Task: estimate the r²SCAN+rVV10 result for Mo3WTe8 in Imm2 (-0.8% uniaxial strain along [100]).
Answer: lattice constant a 3.518 Å, lattice constant b 28.46 Å, lattice constant c 6.154 Å, density 8.045 g/cm³, mean distance to the nearest neighbour 2.720 Å and shortest distance from W to its first shell of neighbours 2.722 Å

Q: What does HSE06+D3 give for monoclinic C₆H₃F₃ in #15 (P = 2 GPa)?
A: The lattice constant a is 7.713 Å, the lattice constant b is 10.64 Å, the lattice constant c is 6.648 Å, the density is 1.884 g/cm³, the mean distance to the nearest neighbour is 1.209 Å and the shortest distance from H to its first shell of neighbours is 1.076 Å.
Experiment gives C6H3F3 (C2/c) a = 7.424, b = 11.59, c = 7.047 Å (single crystal, 233 K, single-crystal X-ray diffraction, on the paper's own axes).

Task: estimate the r²SCAN result for tetragonal Nb₄O₅ (niobium oxide) in #137 ((110) in-plane biaxial strain of -0.8%).
Answer: lattice constant a 6.655 Å, lattice constant c 4.772 Å, density 7.098 g/cm³, mean distance to the nearest neighbour 2.087 Å, shortest distance from O to its first shell of neighbours 2.073 Å and longest distance from O to its first shell of neighbours 2.197 Å
In the lab, unstrained Nb4O5 (P42/nmc) shows a = 6.651, c = 4.814 Å (diffraction).

Q: What does r²SCAN give for rhombohedral InGa₆P₃As₄ in #160 ((0001) in-plane biaxial strain of +3%)?
A: The lattice constant a is 4.107 Å, the lattice constant c is 67.57 Å, the density is 4.673 g/cm³, the mean distance to the nearest neighbour is 2.424 Å, the shortest distance from P to its first shell of neighbours is 2.354 Å and the longest distance from P to its first shell of neighbours is 2.532 Å.

Q: What does PBE+U give for NaLiV3O7 in Fmmm?
A: The lattice constant a is 5.807 Å, the lattice constant b is 11.50 Å and the lattice constant c is 15.98 Å.

Task: estimate the r²SCAN result for hexagonal Co₂Ge in #194.
Answer: lattice constant a 3.957 Å, lattice constant c 4.942 Å, density 9.441 g/cm³ and mean distance to the nearest neighbour 2.347 Å
Experiment gives it a = 3.917, c = 5.045 Å (NiAs type) and a density of 8.91 g/cm³ (hexagonal, theoretical).

Q: What does r²SCAN give for Sc4SnSe3 in Cmmm (-1.5% biaxial strain in the (010) plane)?
A: The lattice constant a is 7.805 Å, the lattice constant b is 11.22 Å, the lattice constant c is 3.864 Å, the density is 5.254 g/cm³, the mean distance to the nearest neighbour is 2.734 Å and the shortest distance from Sc to its first shell of neighbours is 2.699 Å.

Q: What does r²SCAN+D3(BJ) give for C6H8N2 in P21/c (at 3 GPa)?
A: The lattice constant a is 5.101 Å, the lattice constant b is 4.669 Å, the lattice constant c is 10.28 Å, the density is 1.528 g/cm³, the mean distance to the nearest neighbour is 1.148 Å and the shortest distance from N to its first shell of neighbours is 1.328 Å.

Q: What does r²SCAN give for trigonal Sn₅Ge₁₀Pb in #156 ((0001) in-plane biaxial strain of -2%)?
A: The lattice constant a is 4.173 Å, the lattice constant c is 28.44 Å, the density is 5.910 g/cm³, the mean distance to the nearest neighbour is 2.545 Å, the shortest distance from Ge to its first shell of neighbours is 2.437 Å and the longest distance from Ge to its first shell of neighbours is 2.749 Å.

Task: estimate the GGA-PBEsol result for FeCo2Sn in P4/mmm (+0.8% biaxial strain in the (001) plane).
Answer: lattice constant a 4.091 Å, lattice constant c 3.089 Å, density 9.394 g/cm³, mean distance to the nearest neighbour 2.563 Å, shortest distance from Fe to its first shell of neighbours 2.563 Å and longest distance from Fe to its first shell of neighbours 3.089 Å

Task: estimate the r²SCAN result for rhombohedral Al₄BN₄As in #160 (P = 1 GPa).
Answer: lattice constant a 2.952 Å, lattice constant c 46.14 Å, density 3.571 g/cm³ and mean distance to the nearest neighbour 1.838 Å

Task: estimate the GGA-PBEsol result for orthorhombic Fe₅Al₃ intermetallic in #65 ([001] axis strained uniaxially by +1.5%).
Answer: lattice constant a 5.581 Å, lattice constant b 7.971 Å, lattice constant c 4.036 Å, density 6.663 g/cm³, mean distance to the nearest neighbour 2.422 Å and shortest distance from Fe to its first shell of neighbours 2.415 Å

Task: estimate the r²SCAN result for orthorhombic Sc₄O (scandium oxide) in #64.
Answer: lattice constant a 6.489 Å, lattice constant b 11.54 Å, lattice constant c 5.214 Å, density 3.332 g/cm³ and mean distance to the nearest neighbour 2.241 Å

Task: estimate the r²SCAN result for tetragonal Ga₃Al₂As₅ (gallium aluminum arsenide) in #119 ((001) in-plane biaxial strain of +1%).
Answer: lattice constant a 4.054 Å, lattice constant c 28.04 Å, density 4.595 g/cm³, mean distance to the nearest neighbour 2.463 Å, shortest distance from Ga to its first shell of neighbours 2.464 Å and longest distance from Ga to its first shell of neighbours 2.468 Å

Q: What does r²SCAN give for tetragonal TiCo₄Al₃ intermetallic in #123 ((110) in-plane biaxial strain of -2.4%)?
A: The lattice constant a is 5.630 Å, the lattice constant c is 2.852 Å, the density is 6.703 g/cm³, the mean distance to the nearest neighbour is 2.415 Å, the shortest distance from Co to its first shell of neighbours is 2.415 Å and the longest distance from Co to its first shell of neighbours is 2.487 Å.

Q: What does HSE give for monoclinic Pt₂SnGeSe₂ in #4?
A: The lattice constant a is 6.158 Å, the lattice constant b is 6.129 Å, the lattice constant c is 6.202 Å, the density is 10.50 g/cm³, the mean distance to the nearest neighbour is 2.525 Å and the β of the conventional cell is 91.61 °.

Task: estimate the HSE06+D3 result for monoclinic C₂H₄N₂Se₂ in #14.
Answer: lattice constant a 4.185 Å, lattice constant b 8.365 Å, lattice constant c 8.347 Å, density 2.553 g/cm³, mean distance to the nearest neighbour 1.205 Å and β of the conventional cell 107.7 °

Task: estimate the r²SCAN result for hexagonal La₃Rh₂NiSn₃ intermetallic in #189.
Answer: lattice constant a 7.556 Å, lattice constant c 4.121 Å, density 8.455 g/cm³ and mean distance to the nearest neighbour 2.894 Å

Q: What does r²SCAN give for Ta4NbMo5 in P4/mmm?
A: The lattice constant a is 3.221 Å, the lattice constant c is 16.08 Å, the density is 12.90 g/cm³, the mean distance to the nearest neighbour is 2.787 Å, the shortest distance from Nb to its first shell of neighbours is 2.786 Å and the longest distance from Nb to its first shell of neighbours is 2.786 Å.

Task: estimate the GGA-PBEsol result for hcp Fe in #194 (two-up, one-down spin sequence).
Answer: lattice constant a 2.428 Å, lattice constant c 3.836 Å, density 9.470 g/cm³ and mean distance to the nearest neighbour 2.376 Å
Measurements on Fe (bc cubic, Im-3m) find a density of 7.86 g/cm³ (293 K).

Task: estimate the GGA-PBEsol result for trigonal PbHgSSe in #156.
Answer: lattice constant a 4.203 Å, lattice constant c 8.134 Å, density 6.923 g/cm³ and mean distance to the nearest neighbour 2.668 Å

Task: estimate the r²SCAN+D3(BJ) result for monoclinic C₆H₅N₃OS in #4 (P = 2 GPa).
Answer: lattice constant a 7.609 Å, lattice constant b 3.516 Å, lattice constant c 11.17 Å, density 1.875 g/cm³, mean distance to the nearest neighbour 1.218 Å and shortest distance from S to its first shell of neighbours 1.630 Å

Task: estimate the r²SCAN result for tetragonal FeNiPt₆ intermetallic in #139.
Answer: lattice constant a 3.887 Å, lattice constant c 15.29 Å, density 18.47 g/cm³ and mean distance to the nearest neighbour 2.654 Å

Task: estimate the r²SCAN+D3(BJ) result for rhombohedral ZnS₂C₂Se₆F₆ in #148.
Answer: lattice constant a 6.030 Å, lattice constant c 31.66 Å, density 3.704 g/cm³, mean distance to the nearest neighbour 1.902 Å, shortest distance from S to its first shell of neighbours 1.836 Å and longest distance from S to its first shell of neighbours 1.836 Å

Task: estimate the HSE result for Cu2ZnGeS3Te in P1 (at 4 GPa).
Answer: lattice constant a 6.616 Å, lattice constant b 6.662 Å, lattice constant c 7.625 Å, density 5.145 g/cm³, mean distance to the nearest neighbour 2.290 Å and shortest distance from Cu to its first shell of neighbours 2.225 Å

Task: estimate the HSE06+D3 result for C3H5NS2 in P-1 (at 4.5 GPa).
Answer: lattice constant a 5.053 Å, lattice constant b 5.993 Å, lattice constant c 7.148 Å, density 1.952 g/cm³, mean distance to the nearest neighbour 1.207 Å and shortest distance from S to its first shell of neighbours 1.659 Å
Experimentally, C3H5NS2 (P-1) has a = 5.484, b = 6.5, c = 7.676 Å (single crystal, 150 K, single-crystal diffraction, on the paper's own axes).

Task: estimate the r²SCAN result for monoclinic PbMgSeTe in #10.
Answer: lattice constant a 7.381 Å, lattice constant b 4.267 Å, lattice constant c 7.492 Å, density 6.524 g/cm³, mean distance to the nearest neighbour 2.962 Å and β of the conventional cell 109.1 °

Q: What does r²SCAN give for tetragonal Sc₃IrRhPb intermetallic in #139 (ordered, space group I4/mmm, 100% unlike pairs)?
A: The lattice constant a is 4.509 Å, the lattice constant c is 22.94 Å, the density is 9.076 g/cm³ and the mean distance to the nearest neighbour is 2.839 Å.

Q: What does GGA-PBEsol give for rhombohedral Fe₆Co intermetallic in #166 (P = 1.5 GPa)?
A: The lattice constant a is 3.946 Å, the lattice constant c is 16.93 Å, the density is 8.596 g/cm³, the mean distance to the nearest neighbour is 2.412 Å, the shortest distance from Co to its first shell of neighbours is 2.413 Å and the longest distance from Co to its first shell of neighbours is 2.416 Å.

Task: estimate the GGA-PBEsol result for monoclinic Fe₅Ni₇ intermetallic in #12.
Answer: lattice constant a 10.52 Å, lattice constant b 3.471 Å, lattice constant c 7.087 Å, density 8.860 g/cm³, mean distance to the nearest neighbour 2.447 Å and β of the conventional cell 90.60 °

Task: estimate the r²SCAN+D3(BJ) result for orthorhombic C₁₂H₄N₄S₃ in #33 (P = 3 GPa).
Answer: lattice constant a 6.608 Å, lattice constant b 18.18 Å, lattice constant c 8.130 Å, density 2.042 g/cm³, mean distance to the nearest neighbour 1.300 Å and shortest distance from S to its first shell of neighbours 1.604 Å
When C12H4N4S3 (Pna21) is measured, a = 7.227, b = 18.902, c = 8.36 Å (173 K, diffraction, on the paper's own axes).

Q: What does r²SCAN+rVV10 give for TiMnTe4 in P-3m1?
A: The lattice constant a is 3.841 Å, the lattice constant c is 12.79 Å, the density is 6.229 g/cm³ and the mean distance to the nearest neighbour is 2.737 Å.